{"compound": "CoCu3Al6", "space_group": "P3m1", "method": "DFT (r2SCAN)", "mean atomic volume [Å³/atom]": 14.2}
{"compound": "SnPdCu₄", "space_group": "C2, No. 5", "method": "MACE-MPA-0 (machine-learned potential)", "mean atomic volume [Å³/atom]": 14.1}
{"compound": "Pb2CdSnTe4", "space_group": "P-1", "method": "PET-OMat-S (machine-learned potential)", "mean atomic volume [Å³/atom]": 33.2}
{"compound": "γ-GaSe", "space_group": "R3m", "system": "+0.5% uniaxial strain along [11-20]", "method": "r2SCAN+D3(BJ)", "mean atomic volume [Å³/atom]": 24.6, "expt.": "unstrained GaSe (P63/mmc): volume 24.13 Å³/atom (diffraction)"}
{"compound": "BeP₂", "space_group": "P2₁/c, No. 14", "system": "at 5 gigapascals", "method": "DFT-PBEsol", "mean atomic volume [Å³/atom]": 15.3}
{"compound": "Pb₂GaIn₉", "space_group": "P4/mmm, No. 123", "system": "biaxially strained by +0.5% in the (010) plane", "method": "PET-OMat-S (machine-learned potential)", "mean atomic volume [Å³/atom]": 27.6}
{"compound": "BiSnAu₂", "space_group": "Cm, No. 8", "method": "DFT-PBEsol", "mean atomic volume [Å³/atom]": 23.8}
{"compound": "PuKCO₅", "space_group": "P6₃/mmc, No. 194", "method": "LDA+U", "mean atomic volume [Å³/atom]": 12.7, "expt.": "volume 13.78 Å³/atom (diffraction)"}
{"compound": "InLaCa₂S₄", "space_group": "Imma, No. 74", "system": "Imma-ordered, unlike-pair fraction 46%", "method": "DFT (r2SCAN)", "mean atomic volume [Å³/atom]": 25.6}
{"compound": "Ti₂La₂SiO₉", "space_group": "C2/m, No. 12", "method": "SevenNet-l3i5+D3(BJ) (machine-learned potential)", "mean atomic volume [Å³/atom]": 12.5, "expt.": "volume 12.42 Å³/atom (diffraction)"}
{"compound": "AgBaSbO₄", "space_group": "P4̄2c, No. 112", "method": "LAK", "mean atomic volume [Å³/atom]": 23.7}
{"compound": "C₁₀H₈N₂S", "space_group": "P1̄, No. 2", "system": "at 4.5 gigapascals", "method": "r2SCAN+D3(BJ)", "mean atomic volume [Å³/atom]": 8.3, "expt.": "C10H8N2S (P-1) at ambient pressure: volume 10.49 Å³/atom (120 K, diffraction)"}
{"compound": "RhTi₃", "space_group": "Cmcm, No. 63", "method": "mBEEF", "mean atomic volume [Å³/atom]": 15.5}
{"compound": "GaIn₇Se₅S₃", "space_group": "P3m1, No. 156", "system": "at 4.5 gigapascals", "method": "PBEsol+D3(BJ)", "mean atomic volume [Å³/atom]": 24.0}
{"compound": "GaSb₃S₃Te₃", "space_group": "Pm, No. 6", "method": "r2SCAN+D3(BJ)", "mean atomic volume [Å³/atom]": 27.5}
{"compound": "Ga₂Ir₂Mg", "space_group": "P4/mbm, No. 127", "system": "at 3 gigapascals", "method": "DFT-PBEsol", "mean atomic volume [Å³/atom]": 14.8}